Compound	Symmetry	System	Functional	Remark	Result	measured
rhombohedral chromium selenide (Cr2Se3)	R-3	neutral Cr vacancy defect (site 3 of 3), 30-atom host supercell	PBEsol	-	mean outward shift of the defect site's first shell of neighbours -0.066 Å; largest shift of a host atom 0.197 Å	-
LiBO2	P21/c	-	HSE06@PBE	-	computed band gap 7.48 eV	optical gap 7.56 eV (vacuum-UV transmission cutoff)
rhombohedral Ga2CO	R3m	-	r²SCAN	-	density of states within about 0.2 eV of the Fermi level 0.109 states/eV per atom	-
Sn2S3Se	-	sheet	HSE03	-	electron affinity 5.12 eV	-
L11 NiCu	R-3m	(11-20) facet, 3.7 Å slab	PBEsol	-	mean distance to the nearest neighbour 2.368 Å; distance between the film's outermost nuclei 2.425 Å; shortest distance between two atoms 2.252 Å	-
trigonal hafnium zirconium titanium nitride (HfZrTiN3)	P3m1	neutral N vacancy defect (next to 3 Ti and 3 Zr), 24-site supercell, all Δμ = 0 relative to the elemental phases	PBE	-	formation energy 2.86 eV	-
CdO	F-43m	(110) surface, 7.3 Å film	PBE	-	electron affinity 5.02 eV	-
PdNiSi2	-	(010) film, about 11 Å thick (on the ordered crystal's own axes), with Sn for the outermost Si	PBEsol	-	density of states within about 0.2 eV of the Fermi level 0.391 states/eV per atom	-
CoMn	Pm-3m	(110) surface, 9.9 Å film	PBE	-	density of states within about 0.2 eV of the Fermi level 1.117 states/eV per atom; spin polarisation near the Fermi level 38.71 %; largest spin moment on one atom 3.116 μB	-
Sn6TeSSe10	-	2D form	LDA	doubtful: it includes the strain energy of another functional's geometry	energy of mixing from Sn3SSe5 and Sn3TeSe5 as such sheets 0.138 meV/atom	-
monoclinic indium gallium aluminum nitride (InGaAlN3)	Cm	(010) facet, 6.5 Å slab	PET-OMat-S (machine-learned potential)	-	surface energy 1.63 J/m2	-
Na2FeCoF6	C2/m	neutral F vacancy (next to 1 Co, 1 Fe and 2 Na), 30-atom cell	LDA	doubtful: the result may have an error that comes from the set-up or the analysis	mean outward shift of the defect site's first shell of neighbours -0.032 Å	-
tetragonal barium calcium molybdenum oxide (Ba2CaMoO6)	I4/m	-	HSE06	-	computed widest gap near the Fermi level 3.643 eV; computed gap between filled and empty levels 3.643 eV	-
gamma-CsPbI3	-	(010) facet, 7.3 Å slab	WC	-	computed smallest direct gap 2.800 eV	-
tetragonal intermetallic VAl	P4/mmm	-	PBE	-	density of states within about 0.4 eV of the Fermi level 0.783 states/eV per atom	-
monoclinic CdInS2Br	C2/m	-	PBE	-	volume 25.3 Å³/atom	-
monoclinic Ga5AlPN5	Cm	-	SevenNet-l3i5 (machine-learned potential)	-	formation energy -0.46 eV/atom	-
trigonal ordered Sn0.25Si0.75	P-3m1	(10-10) facet, 14.0 Å slab, dangling bonds saturated with H	revTPSS	-	electron affinity 4.04 eV	-
rhombohedral GeBiSbTe4	R3m	-	rVV10	-	lattice constant a 4.391 Å; lattice constant c 42.01 Å	-
tetragonal BaRh2AsP	I4mm	(100) facet, 5.9 Å slab	PW91	-	computed band gap 0.00 eV	-
orthorhombic indium iodide (InI)	Cmcm	(001) facet, 9.3 Å slab	r²SCAN	-	surface energy 0.14 J/m2	-
trigonal MoTaS3Se	P3m1	As dopant on a Se site, 1/4 substitution	MACE-MPA-0 (machine-learned potential)	doubtful: it includes the strain energy of another functional's geometry	substitution energy 1.14 eV	-
monoclinic lutetium tantalum niobium oxide (Lu2TaNbO8)	P2	-	r²SCAN	-	lattice constant a 5.064 Å; lattice constant b 5.386 Å; lattice constant c 5.253 Å; density 8.759 g/cm³; mean distance to the nearest neighbour 1.967 Å; β of the conventional cell 95.88 °	-
trigonal InAlSbAs	P3m1	(11-20) facet, 15.3 Å slab	PBE	-	mean distance to the nearest neighbour 2.572 Å; distance between the film's outermost nuclei 13.69 Å; shortest distance between two atoms 2.427 Å	-
tetragonal LaSi2NbO8	I-4m2	(100) facet, 6.9 Å slab	PBE	-	electron affinity 4.51 eV	-
alpha-Ti	P6_3/mmc	(0001) facet, 20.4 Å slab	LDA	-	mean distance to the nearest neighbour 2.748 Å; distance between the film's outermost nuclei 17.93 Å; shortest distance between two atoms 2.682 Å	-
hexagonal zirconium aluminum nitride (Zr2AlN)	P6_3/mmc	(10-10) facet, 14.0 Å slab	PET-OMat-S (machine-learned potential)	-	surface energy 1.97 J/m2	-
rhombohedral iron oxide (Fe2O3)	R-3c	(0001) facet, 6.6 Å slab	rigid-ion Morse (force field)	-	surface energy 3.59 J/m2	Fe2O3 (haematite, R-3c): mean surface energy 1.357 J/m² (surface free energy in vacuo)
triclinic vanadium molybdenum tungsten oxide (V2MoWO8)	P1	-	MACE-MPA-0 (machine-learned potential)	-	volume 10.8 Å³/atom	-
tetragonal LaOCl	P4/nmm	(100) surface, 8.3 Å film	WC	doubtful: it includes the strain energy of another functional's geometry	surface energy 0.77 J/m2	-
monoclinic ordered W0.5Mo0.5	P2_1/m	(001) facet, 15.6 Å slab	AM05	-	computed band gap 0.00 eV	-
rhombohedral GeSb2Se4	R3m	neutral antisite Se on the Ge sublattice, 28-atom host supercell	rev-vdW-DF2	-	mean outward shift of the defect site's first shell of neighbours 0.231 Å; largest shift of a host atom 0.261 Å	-